{"compound": "Ni3Ag3Sn2", "space_group": "Pm", "system": "(001) in-plane biaxial strain of +2.4%", "method": "WC", "volume [Å³ per atom]": 16.0}
{"compound": "AgCuAs2S2", "space_group": "Pmn2_1", "system": "(001) in-plane biaxial strain of -0.5%", "method": "DFT-PBE", "volume [Å³ per atom]": 21.8}
{"compound": "Zr2SSeTe2", "space_group": "P3m1", "method": "DFT (LDA)", "volume [Å³ per atom]": 25.2}
{"compound": "ordered Hf0.75Zr0.25O2", "space_group": "I-42m", "method": "MACE-MPA-0 (machine-learned potential)", "volume [Å³ per atom]": 11.4}
{"compound": "Sn2Si", "space_group": "Imma", "system": "uniaxially strained by +0.5% along [010]", "method": "DFT-PBE", "volume [Å³ per atom]": 30.6}
{"compound": "Pd2In7Sn3", "space_group": "P3m1", "method": "DFT-PBEsol", "volume [Å³ per atom]": 24.8}
{"compound": "CuRhO2", "space_group": "R-3m", "system": "under 6 GPa pressure", "method": "DFT-PBE", "volume [Å³ per atom]": 10.7, "observed": "CuRhO2 (R-3m) at ambient pressure: volume = 11.71 Å³/atom (diffraction)"}
{"compound": "NbZr3O8", "space_group": "R-3m", "method": "DFT-PBEsol", "volume [Å³ per atom]": 10.6}